First-principles data

At the revTPSS level, Ni3Co2 (space group I4/mmm, No. 139) (at the lattice parameters of Rh2Ni3) shows a density of states within about 0.2 eV of the Fermi level of 1.112 states/eV per atom, a spin polarisation near the Fermi level of -72.15 % and a largest spin moment on one atom of 1.852 μB.
At the DFT (r2SCAN) level, ZrHf5C2P2 (space group Amm2, No. 38) shows a density of states within about 0.2 eV of the Fermi level of 0.331 states/eV per atom.
At the TASK level, B19 TiAu (space group Pmma) (-1.5% uniaxial strain along [010]) shows a density of states within about 0.2 eV of the Fermi level of 0.672 states/eV per atom, a mean Fermi velocity of 4.390 10⁵ m/s, a spin polarisation near the Fermi level of 2.70 % and a largest spin moment on one atom of 1.177 μB. In the lab, unstrained TiAu (orthorhombic Pmma) shows an ordered moment of 0.15 μB (for Ti, neutron diffraction).
According to MS-PBEl, NbS (space group P6_3/mmc, No. 194) (wurtzite input cell) (remark: doubtful) has a density of states within about 0.2 eV of the Fermi level of 1.071 states/eV per atom.
At the WC level, Sn4NiMn (space group P4/mmm, No. 123) (remark: not the ground state) shows a density of states within about 0.2 eV of the Fermi level of 0.477 states/eV per atom, a spin polarisation near the Fermi level of 3.07 % and a largest spin moment on one atom of 3.543 μB.
According to DFT-PBEsol, PdLaMg (space group C2/m, No. 12) (at 2 GPa) has a density of states within about 0.2 eV of the Fermi level of 0.816 states/eV per atom.
According to DFT-PBEsol, WC-type RuB (at 4.5 GPa) has a density of states within about 0.2 eV of the Fermi level of 0.263 states/eV per atom and a mean Fermi velocity of 6.846 10⁵ m/s.
According to v2-sregTM, AlMo2Ti3 (space group P4/mmm, No. 123) (at 8 GPa) has a density of states within about 0.2 eV of the Fermi level of 0.999 states/eV per atom.
According to PBEsol+SOC, PtMn3 (space group Pm-3n, No. 223) has a density of states within about 0.2 eV of the Fermi level of 1.758 states/eV per atom, a largest spin moment on one atom of 3.141 μB and a largest orbital moment on one atom, in size of 0.040 μB. When PtMn3 (phase not stated) is measured, the ordered moment is 3 μB (for Mn, 77 K, atomically ordered).
According to DFT-PBEsol, FeMoTa2 (space group Fm-3m, No. 225) has a density of states within about 0.2 eV of the Fermi level of 0.511 states/eV per atom, a mean Fermi velocity of 2.940 10⁵ m/s, a shear modulus (Hill average) of 112.4 GPa, a Young's modulus (Hill average) of 293.1 GPa, an elastic constant C11 of 458.3 GPa and an elastic constant C12 of 144.3 GPa.
At the r2SCAN+D4 level, Zn3Au5 (space group P4/mmm, No. 123) shows a density of states within about 0.2 eV of the Fermi level of 0.226 states/eV per atom.
At the optB88-vdW level, PtRh3Ca2 (space group R-3m, No. 166) (at 7.5 GPa) shows a density of states within about 0.2 eV of the Fermi level of 0.759 states/eV per atom.
At the r2SCAN+rVV10 level, Cu2NiSc2 (space group I4/mmm, No. 139) shows a density of states within about 0.2 eV of the Fermi level of 0.463 states/eV per atom.
According to rMS-RPBEl, ZrV6Mn2 (space group C2/m) has a density of states within about 0.2 eV of the Fermi level of 1.052 states/eV per atom.
According to DFT (LDA), L12 Rh3V has a density of states within about 0.2 eV of the Fermi level of 0.587 states/eV per atom, a mean Fermi velocity of 4.961 10⁵ m/s, a shear modulus (Hill average) of 183.3 GPa, a Young's modulus (Hill average) of 457.8 GPa, an elastic constant C11 of 480.7 GPa and an elastic constant C12 of 214.7 GPa.
At the MS0 level, TaPCl (space group Cm) (+1% biaxial strain in the (001) plane) shows a density of states within about 0.2 eV of the Fermi level of 0.265 states/eV per atom.
According to DFT (LDA), L12 Pd3Ti (biaxial ε∥ = -3%, (111) plane) has a density of states within about 0.2 eV of the Fermi level of 0.557 states/eV per atom, a mean Fermi velocity of 2.157 10⁵ m/s, an energy relative to the unstrained cell of 42.28 meV/atom and a mean in-plane stress, positive in tension of -16.99 GPa.
According to TM, InGa4P3Bi2 (space group R3m, No. 160) has a density of states within about 0.2 eV of the Fermi level of 0.093 states/eV per atom.
According to HISS, HgFe4Ta (space group F-43m, No. 216) (at the lattice parameters of TaFe4Zn) has a density of states within about 0.2 eV of the Fermi level of 0.423 states/eV per atom, a spin polarisation near the Fermi level of -30.75 % and a largest spin moment on one atom of 3.064 μB.
At the DFT (r2SCAN) level, PdZr4Si4 (space group C2/m, No. 12) shows a density of states within about 0.2 eV of the Fermi level of 0.520 states/eV per atom.
According to rev-vdW-DF2, HfSnS3Te (space group P3m1) has a density of states within about 0.2 eV of the Fermi level of 0.352 states/eV per atom.
At the r2SCAN-L level, MoNb2TaC4 (space group Cm, No. 8) (under +5.4% shear between [100] and [010]) shows a density of states within about 0.2 eV of the Fermi level of 0.287 states/eV per atom.
At the DFT-PBEsol level, TiCoGe (space group P63mc) shows a density of states within about 0.2 eV of the Fermi level of 1.011 states/eV per atom, a shear modulus (Hill average) of 66.15 GPa, a Young's modulus (Hill average) of 175.3 GPa, an energy relative to the P-62m structure of 36.36 meV/atom, a Poisson's ratio (Hill average) of 0.325 and a longitudinal speed of sound in a polycrystal of 5.900 km/s.
According to BLYP, Cu3Co2W3 (space group P-62m, No. 189) has a density of states within about 0.2 eV of the Fermi level of 0.983 states/eV per atom.
According to DFT (r2SCAN), La3Pt2CuIn3 (space group P-62m) (+1.5% shear strain between [0001] and [1-100]) has a density of states within about 0.2 eV of the Fermi level of 0.567 states/eV per atom, an energy relative to the unstrained cell of 0.779 meV/atom and a shear stress of 0.705 GPa.
According to DFT-PBEsol, Cu3NiCo4 (space group R-3m, No. 166) (at 2.5 GPa) has a density of states within about 0.2 eV of the Fermi level of 1.038 states/eV per atom, a spin polarisation near the Fermi level of -70.58 % and a largest spin moment on one atom of 1.637 μB.
According to SCAN+rVV10, Ti2W3Ta2 (space group R-3m, No. 166) has a density of states within about 0.2 eV of the Fermi level of 1.090 states/eV per atom.
According to DFT (r2SCAN), CoCu5 (space group P2/m) has a density of states within about 0.2 eV of the Fermi level of 0.468 states/eV per atom, a spin polarisation near the Fermi level of -37.42 % and a largest spin moment on one atom of 1.919 μB.
According to DFT (r2SCAN), ZnCaSi (space group P6_3/mmc, No. 194) (biaxial ε∥ = -1.5%, (0001) plane) has a density of states within about 0.2 eV of the Fermi level of 0.242 states/eV per atom, an energy relative to the unstrained cell of 5.541 meV/atom and a mean in-plane stress, positive in tension of -2.659 GPa.
At the DFT (LDA) level, WCaF6 (space group Fm-3m, No. 225) shows a density of states within about 0.2 eV of the Fermi level of 1.813 states/eV per atom.
At the v2-sregTM level, LaGaAsBi (space group C222_1, No. 20) (at 0.5 GPa) shows a density of states within about 0.2 eV of the Fermi level of 0.077 states/eV per atom.
According to v2-sregTM, CoGaF6 (space group R-3, No. 148) (remark: doubtful: the run may have ended in a false, metastable or unconverged electronic or spin state) has a density of states within about 0.2 eV of the Fermi level of 0.638 states/eV per atom.